Computed values

At the PBE+D3(BJ) level, In4Ga2Al3Sb3As6 (Cm) (remark: doubtful: it includes the strain energy of another functional's geometry) shows a formation energy of -0.17 eV/atom.
At the PBEsol level, the (010) facet of Ta$_2$O$_5$ (Pmmn) (19.5-Å-thick slab) shows a surface energy of 0.74 J/m2.
At the PBE level, the (100) facet of Cu$_2$Zn (C2/m) (15.7-Å-thick slab) shows a work function of 4.23 eV.
According to PET-OMat-S (machine-learned potential), Na4Pd3AuPb4 (C222) has a bulk modulus of 43 GPa.
At the PBE level, the (100) surface of HfO2 (P42/nmc) (5.3 Å film) (remark: doubtful: it includes the strain energy of another functional's geometry) shows a surface energy of 1.70 J/m2.
According to RPBE, ordered Hf$_{0.5}$Zr$_{0.5}$SiS (Imma) has an energy of mixing from ZrSiS and HfSiS in the P4/nmm structure of -0.225 meV/atom.
At the HSE06@PBE level, the (100) surface of perovskite NaSbO3 (Pnma) (5.5 Å film) shows a calculated band gap of 2.97 eV. Experimentally, bulk NaSbO3 (ilmenite, R-3) has a band gap of 3.6 eV.
At the r2SCAN level, the (110) surface of RuRh2CoAl4 (P4mm) (4.2 Å film) (remark: doubtful: it includes the strain energy of another functional's geometry) shows a surface energy of 2.40 J/m2.
According to PBEsol, β-tin Si has a density of states within about 0.2 eV of the Fermi level of 0.357 states/eV per atom and a mean Fermi velocity of 12.52 10⁵ m/s.
At the PBE+D4 level, a sheet of Ga6Te3Se2S (remark: doubtful: it includes the strain energy of another functional's geometry) shows a formation energy of -0.34 eV/atom.
According to PBE, the (010) surface of Mg3ZnO4 (C2/m) (7.5 Å film) has an ionization energy of 4.66 eV.
At the optB86b-vdW level, Hg substituting for In (HgIn) (site 2 of 2) in ordered In$_{0.4}$Ga$_{0.6}$P (R3m) (dopant: Hg, 25%) (remark: doubtful) shows a net spin moment of the cell of 0.496 μB and a largest spin moment on one atom of 0.176 μB.
According to LDA, the (001) facet of beta-PtI$_2$ (13.4-Å-thick slab) (remark: doubtful: it includes the strain energy of another functional's geometry) has a surface energy of 0.56 J/m2.
According to SCAN, a 2D form of 3R-WS$_2$ (R3m) (2-layer) (remark: doubtful) has an ionization energy of 5.44 eV. Experiment gives WS2 (R3m) an ionisation energy of 5.74 eV (film, 1 layer).
At the SevenNet-0 (machine-learned potential) level, Bi substituting for Ge (BiGe) in ordered Ge$_{0.125}$Si$_{0.875}$ (P3m1) (sublattice concentration 1/4) shows a substitution energy of 1.13 eV.
According to PBEsol, the (010) surface of Al2InGaTe3Se (Immm) (5.8 Å film) has a work function of 4.11 eV.
According to MACE-MPA-0 (machine-learned potential), the (001) facet of rock-salt MnO (13.3-Å-thick slab) (remark: not the ground state) has a surface energy of 0.61 J/m2.
At the PBEsol level, a neutral vacancy on the In sublattice (VIn) (site 2 of 2) in Sc$_4$In$_3$N$_7$ (C2/m) (simulation box of 42 atoms) (remark: doubtful: the moment doesn't fit the electron count, so bands are partly filled on this k-mesh) shows a net spin moment of the cell of 1.632 μB and a largest spin moment on one atom of 0.198 μB.
According to PBE, a 2D form of ordered Al$_{0.875}$Ga$_{0.125}$Te$_{0.25}$Se$_{0.25}$S$_{0.5}$ has an electron affinity of 3.87 eV.
According to r2SCAN, SnPb$_2$SeTe$_2$ (P-3m1) has a volume of 32.2 Å³/atom.
At the AM05 level, RuOs$_3$GeSn$_3$ (P1) shows a formation energy of 0.21 eV/atom.
According to PBEsol+D3(BJ), the (100) facet of In$_2$PBr (Pmn2$_1$) (6.2-Å-thick slab) has an electron affinity of 4.36 eV.
At the r²SCAN+D3(BJ) level, the (110) facet of ordered Cs$_{0.5}$K$_{0.5}$F (P4/mmm) (8.6-Å-thick slab) shows an ionization energy of 5.53 eV.
According to r2SCAN, a neutral Cd vacancy in stannite Cu2CdSnS4 (I-42m) (32-atom cell) has a mean outward shift of the defect site's first shell of neighbours of -0.151 Å and a largest shift of a host atom of 0.153 Å.